DFT results

Task: estimate the WC result for the (111) face of L12 TiZn₃ (11.1 Å slab).
Answer: DOS near E_F (about ±0.2 eV) 0.819 states/eV per atom

Q: What does PBE give for hexagonal TiO₂ (#180)?
A: The V/N is 20.2 Å3/atom.
In the lab, TiO2 (P42/mnm) shows a volume of 10.41 Å³/atom (diffraction).